DFT results

HSE gives the (10-10) surface plane of La3Pt2NiSn3 intermetallic (P-62m, #189) (13.1 Å film) (remark: doubtful: it includes the strain energy of another functional's geometry) a γ_surf of 1.15 J/m^2.
HSE gives the neutral N vacancy (site 1 of 4) in In5AlN4As2 (P3m1, #156) (36-atom cell, from the pure elements) (remark: doubtful: it includes the strain energy of another functional's geometry) an energy of formation of 0.83 eV.
PBEsol+SOC gives Cu-site Mn in AgCu2PSe4 (I-42m, #121) (1 in 8) a total spin magnetic moment of the cell of 4.072 μB, a maximum site-projected spin moment of 3.843 μB and a maximum absolute m_orb over all atomic sites of 0.039 μB.
v2-sregTM predicts that a neutral Ta vacancy in Ta2Pt9Al (P4/mmm) (24-atom cell) has a density of states N(E) averaged over approximately E_F ± 0.4 eV of 0.458 states/eV per atom.
HSE gives Hf4Ti2SiGe3 (Cm, #8) a V/N of 18.0 A^3/atom.
WC gives the neutral Ti vacancy in Zr2TiSiO8 (Cmm2, #35) (48-atom cell) a total spin magnetic moment of the cell of 4 μB and a maximum site-projected spin moment of 0.664 μB.
GGA-PBEsol predicts that the neutral Sn vacancy in ZnSn4 intermetallic (C2/c, #15) (30-atom cell) has a density of states N(E) averaged over approximately E_F ± 0.4 eV of 0.479 states/eV per atom.
r²SCAN predicts that LaCuIn (P-62m) has a unit-cell parameter a of 7.593 Å, a c lattice constant of 4.243 Å, a density of 7.460 g/cc, a mean nearest-neighbour distance of 2.937 Å and a minimum interatomic distance of 2.799 Å. Measurements on it find a = 7.55, c = 4.28 Å (X-ray diffraction).